Computed values

Within PET-OMAD-S (machine-learned potential), TaNbMo2 (Cmm2) is found to have an E$_{f}$ of -0.04 eV/atom.
Within LDA, ordered Hg$_{0.5}$Mg$_{0.5}$S (#160) is found to have an E$_{f}$ of -0.87 eV/atom.
MgK$_{2}$I$_{4}$ (#139) was studied in PBEsol, where its E$_{f}$ equals -1.42 eV/atom.
NaTl-type ZnLi was studied in PBE, where its E$_{f}$ equals -0.21 eV/atom.
Within PET-OMAD-S (machine-learned potential), ZnHgSeTe (R3m) is found to have an E$_{f}$ of -0.29 eV/atom.
Cu$_{2}$TaHf (#187) was studied in vdW-DF-cx (remark: doubtful: it includes the strain energy of another functional's geometry), where its E$_{f}$ equals 0.25 eV/atom.
Al$_{3}$Rh$_{2}$Co (#164) was studied in PBEsol, where its E$_{f}$ equals -0.92 eV/atom.
Within PBEsol, Al$_{2}$TaTi (#47) is found to have an E$_{f}$ of -0.33 eV/atom.
Within PBE, NbVCN (P3m1) (remark: doubtful: it includes the strain energy of another functional's geometry) is found to have an E$_{f}$ of -0.67 eV/atom.
ScZrN$_{2}$ (#123) (1 + 1 superlattice) was studied in PBEsol+SOC (remark: doubtful: it includes the strain energy of another functional's geometry), where its E$_{f}$ equals -2.09 eV/atom.
In experiments on TiO2 (I41/amd), the formation enthalpy is -938.7 kJ/mol (anatase, 298.15 K). Within TPSS, anatase titanium dioxide (#141) (remark: doubtful: it includes the strain energy of another functional's geometry) is found to have an E$_{f}$ of -3.09 eV/atom.
Ti$_{3}$Sb (#223) was studied in RPBE, where its E$_{f}$ equals -0.34 eV/atom.
Within LDA, TiHf$_{2}$N$_{3}$ (#164) is found to have an E$_{f}$ of -2.23 eV/atom.
GaBaGeH (#156) was studied in PBEsol, where its E$_{f}$ equals -0.56 eV/atom.
Within revPBE, ordered InP$_{0.5}$Sb$_{0.5}$ (#156) (remark: doubtful: it includes the strain energy of another functional's geometry) is found to have an E$_{f}$ of -0.10 eV/atom.
Experimentally, CaTiO3 (perovskite, orthorhombic, Pnma) has a formation enthalpy of -1661 kJ/mol (298 K). Within optB88-vdW, calcium titanate (#148) is found to have an E$_{f}$ of -3.55 eV/atom.
InB3N4 (P-43m) was studied in LDA, where its E$_{f}$ equals -0.52 eV/atom.
delafossite CuGaO2 (R-3m) was studied in WC (remark: doubtful: it includes the strain energy of another functional's geometry), where its E$_{f}$ equals -1.37 eV/atom.
CaIrSi3 (I4mm) was studied in PBEsol, where its E$_{f}$ equals -0.68 eV/atom.
ScRbS$_{2}$ (#166) was studied in PET-OMAD-S (machine-learned potential), where its E$_{f}$ equals -1.78 eV/atom.
Within PBE, CuAu-ordered In$_{0.5}$Ga$_{0.5}$P (#115) is found to have an E$_{f}$ of -0.32 eV/atom.
Within PBEsol, MoCoNiCu (I-4m2) is found to have an E$_{f}$ of 0.08 eV/atom.
Experimentally, Cs2GeCl6 (Fm-3m) has a formation enthalpy of -1451 kJ/mol (single crystal, 298 K). Within PBEsol, cesium hexachlorogermanate (#225) is found to have an E$_{f}$ of -1.49 eV/atom.
HfTiCN (#123) was studied in r2SCAN, where its E$_{f}$ equals -1.53 eV/atom.
Within MACE-MPA-0 (machine-learned potential), WGeSi (#107) is found to have an E$_{f}$ of -0.13 eV/atom.
Ba$_{2}$NCl (#166) was studied in SevenNet-l3i5 (machine-learned potential), where its E$_{f}$ equals -1.37 eV/atom.
Experimentally, ZrN (Fm-3m) has a formation enthalpy of -372 kJ/mol, or -1.928 eV/atom (298 K). rock-salt ZrN (Fm-3m) was studied in PET-OMAD-S (machine-learned potential), where its E$_{f}$ equals -1.97 eV/atom.
B$_{2}$NP (#38) was studied in r²SCAN+rVV10, where its E$_{f}$ equals -0.42 eV/atom.
When NaO4I (I41/a) is measured, the formation enthalpy is -429.28 kJ/mol (298 K). scheelite-type NaO4I (I41/a) was studied in PBEsol, where its E$_{f}$ equals -0.73 eV/atom.
Within PET-OMAD-S (machine-learned potential), CSiGe$_{2}$ (#115) is found to have an E$_{f}$ of 0.46 eV/atom.
Within r2SCAN, ZrNbCN (I41md) is found to have an E$_{f}$ of -1.24 eV/atom.
Within LAK, CaSr$_{2}$NSb (#123) is found to have an E$_{f}$ of -1.05 eV/atom.